DFT results

Task: estimate the DFT-HSE06 result for YAgTiS4 in #74 (lattice fixed to that of YAgHfS4).
Answer: calculated minimum vertical band gap 1.025 eV

Task: estimate the HISS result for In2Al2NP3 in #25 (+3% [010] uniaxial strain).
Answer: calculated minimum vertical band gap 1.230 eV, strain-induced change in total energy 7.833 meV/atom and uniaxial stress (tension positive) 4.212 GPa

Task: estimate the DFT-HSE06 result for BeCdSe2 in Cm (at 1 GPa).
Answer: calculated minimum vertical band gap 2.513 eV

Q: What does DFT-HSE06 give for ZnIn2S2Se2 in #5?
A: The calculated minimum vertical band gap is 2.150 eV.

Q: What does DFT-PBEsol give for CaCdAl8O14 in #5 (+1.5% [010] uniaxial strain)?
A: The calculated minimum vertical band gap is 3.436 eV.

Task: estimate the DD-PBE0 result for ZrGeO4 in #65 (-1.5% isotropic strain within the (001) plane).
Answer: calculated minimum vertical band gap 3.638 eV

Task: estimate the DFT-PBEsol result for ScNbS4 in #12.
Answer: calculated minimum vertical band gap 0.620 eV

Task: estimate the HISS+SOC result for Cd2SeTe in #156.
Answer: calculated minimum vertical band gap 0.976 eV

Measurements on CdTe (sphalerite, F-43m) find a band gap of 1.5 eV (at Γ).
Q: What does B1WC give for cinnabar CdTe in #152?
A: The calculated minimum vertical band gap is 1.065 eV.

In experiments on Ta2O5 (Amm2), the band gap is 4.0 eV (powder, diffuse reflectance).
Task: estimate the DFT-HSE06 result for Ta2O5 in Pmmn.
Answer: calculated minimum vertical band gap 4.462 eV

Task: estimate the DFT-HSE06 result for ZnCdGa4O8 in #12 ([001]–[010] shear strain: +3.6%).
Answer: calculated minimum vertical band gap 2.680 eV

Task: estimate the DFT-HSE06 result for Na4Be4AsP3 in #107 (under an applied pressure of 3 GPa).
Answer: calculated minimum vertical band gap 2.259 eV

Task: estimate the evGW0@r2SCAN result for In3GaP3As in #38 (under biaxial strain of +3% in the (001) plane, other dimensions fixed).
Answer: calculated minimum vertical band gap 0.828 eV

Q: What does HISS give for BaSiF6 in #166 (+2% [0001] uniaxial strain)?
A: The calculated minimum vertical band gap is 11.31 eV, the strain-induced change in total energy is 1.679 meV/atom and the uniaxial stress (tension positive) is 1.960 GPa.

Measurements on AlN (F-43m) find a smallest direct gap of 5.93 eV (film, spectroscopic ellipsometry).
Q: What does DFT-r2SCAN give for zinc-blende AlN (-1.5% [111] uniaxial strain)?
A: The calculated minimum vertical band gap is 4.885 eV.

Task: estimate the DFT-HSE06 result for CsK3Zn2Se4 in #8.
Answer: calculated minimum vertical band gap 3.129 eV and hole conductivity effective mass (directional harmonic mean) 1.578 m_0

Task: estimate the DD-PBE0 result for FrScS2 in #194.
Answer: calculated minimum vertical band gap 3.228 eV

Q: What does DFT (LDA) give for Al3P2Sb in I-4m2?
A: The calculated minimum vertical band gap is 1.174 eV.

Q: What does TASK give for InVO4 in Pnc2?
A: The calculated minimum vertical band gap is 2.973 eV.

Q: What does WC give for PoO2 in #225 (+3% isotropic strain within the (001) plane)?
A: The calculated minimum vertical band gap is 2.102 eV.

Task: estimate the HSE06+D3 result for TeF6 in #229 (under an applied pressure of 8 GPa).
Answer: calculated minimum vertical band gap 7.453 eV

Task: estimate the DFT-HSE06 result for Mg4ZnO5 in #166 (+0.8% isotropic strain within the (0001) plane).
Answer: calculated minimum vertical band gap 5.239 eV

Task: estimate the DD-r2SCANH result for AlBiO4 in #152.
Answer: calculated minimum vertical band gap 4.178 eV

Task: estimate the DD-r2SCANH result for CaBiAsO6 in P312.
Answer: calculated minimum vertical band gap 4.458 eV

Q: What does DSH give for PbMg3SeTe3 in #156?
A: The calculated minimum vertical band gap is 2.699 eV.

Q: What does MS-B86bl give for NaAlTe2 in R-3m?
A: The calculated minimum vertical band gap is 1.114 eV.

Q: What does rVV10 give for AuCl in #67?
A: The calculated minimum vertical band gap is 1.456 eV.

In experiments on ZnF2 (P42/mnm), the band gap is 7.0 eV.
Q: What does rev-vdW-DF2 give for ZnF2 in #166?
A: The calculated minimum vertical band gap is 3.918 eV.

Q: What does DFT-HSE06 give for Sc2GeSb2Te7 in P-3m1 (+1% biaxial strain in the (0001) plane)?
A: The calculated minimum vertical band gap is 0.830 eV.

Task: estimate the DFT-r2SCAN result for CsNaS in #131.
Answer: calculated minimum vertical band gap 1.849 eV

In experiments on YCuOSe (P4/nmm) at ambient pressure, the optical gap is 2.58 eV (polycrystal, bulk).
Task: estimate the N12 result for YCuOSe in P4/nmm (at 10 GPa).
Answer: calculated minimum vertical band gap 1.840 eV

Task: estimate the DFT-HSE06 result for Ba2SH2 in #164.
Answer: calculated minimum vertical band gap 3.491 eV